Computed values

Crystal  Symmetry  Case  Functional  Remark  Result  experiment
ZrSi₂O₆  No. 5  ε_[100] = +2%, uniaxial  HSE06@PBE  -  theoretical band-gap energy 6.82 eV  -
YAg₃C  No. 221  -  PBEsol  -  V/N 17.0 Å3/atom  -
SnSi5C6  P31m  -  PBEsol  -  C13 60.44 GPa; C33 497.5 GPa; C44 132.3 GPa; isotropic Poisson ratio (VRH) 0.188; empirical-model Hv 24.44 GPa; longitudinal sound speed in the polycrystalline material 10.12 km s⁻¹  -
Pb₂ZrSnO₆  No. 123  -  PBEsol  -  CBM effective mass 0.28 m₀  -
HgZnSTe  P-4m2  -  PBE  -  theoretical band-gap energy 0.00 eV  -
NiPtTe₂  No. 164  -  PBE  -  volumetric mass density 10.34 g cm⁻³; avg. NN distance rNN 2.717 Å; a 4.174 Å; c-axis length 5.419 Å; average distance from the Ni site to its 8 nearest neighbors 2.720 Å  -
lithium chloride (LiCl)  No. 139  -  LDA (VWN)  -  CBM effective mass 0.52 m₀  -
KRbMn₂F₆  No. 225  (001) in-plane biaxial strain of +1.5%  PBEsol  -  net magnetic moment μ 0.00 Bohr magnetons per atom  -
1T-chromium disulfide  -  -  PBEsol  -  net magnetic moment μ 0.69 Bohr magnetons per atom  -
Li₂TaNbO₆  No. 148  at a pressure of 7.5 GPa  PBE  -  V/N 10.4 Å3/atom  -
SnCdSeTe  No. 6  -  rVV10  -  density of electronic states g(E) within roughly 0.2 eV on either side of the Fermi level 0.132 states/eV per atom  -
ScInO₃  No. 161  (0001) in-plane biaxial strain of +2.4%  PBEsol0  -  theoretical Eg^dir 4.880 eV  -
LuYIr₆B₄  No. 191  -  PBEsol  -  E_form -0.68 eV atom⁻¹  -
Sn₅ZnO₆  No. 25  ε_[010] = -2%, uniaxial  PBE+D3(BJ)  -  strain energy Es 0.416 meV per atom; uniaxial normal stress (compression negative) -0.373 GPa; harmonic average of the effective mass of holes over crystal directions 0.947 m₀  -
RuVO4  P21/c  +2% biaxial strain in the (001) plane  PBEsol  -  maximum distance from Ru to its first-shell neighbors 2.012 Å; εzz (z normal to the (001) plane) -1.749 %  -
Ag₅CuSn₂  No. 6  ε_[001] = -1.2%, uniaxial  PBE+D3  -  density of electronic states g(E) within roughly 0.2 eV on either side of the Fermi level 0.266 states/eV per atom  -
sodium bismuth disulfide (NaBiS₂)  No. 141  -  PBE+D3(BJ)  -  ΔE (vs. R-3m phase) 21.77 meV per atom  -
SnSiO4  Ima2  -  r2SCAN  doubtful: it includes the strain energy of another functional's geometry  E_form -2.17 eV atom⁻¹  -
NdFe9Si4  I4/mcm  -  PBE  -  E_form -0.39 eV atom⁻¹  -
SnCd3Se3Te  Pm  on the lattice of SnGe3Se3Te  rVV10  -  density of electronic states g(E) within roughly 0.2 eV on either side of the Fermi level 0.180 states/eV per atom  -
K4LiGaF8  C2/m  -  PET-MAD-S 1.6 (machine-learned potential)  -  compression modulus 41 GPa  -
MgZn₂O₃  No. 156  biaxially strained by +3% in the (0001) plane, cell otherwise fixed  PBE  -  avg. NN distance rNN 2.038 Å; min. Mg–1NN distance 2.033 Å; maximum distance from Mg to its first-shell neighbors 2.036 Å  -
ordered Hf₀.₅Ti₀.₅O₂  No. 109  (001) in-plane biaxial strain of +2.25%  TPSS  -  V/N 12.0 Å3/atom  -
GeBi₄Te₇  No. 164  -  HSE03  -  theoretical Eg^dir 0.636 eV  band gap 0.21 eV (powder, temperature dependence of resistivity in the intrinsic region)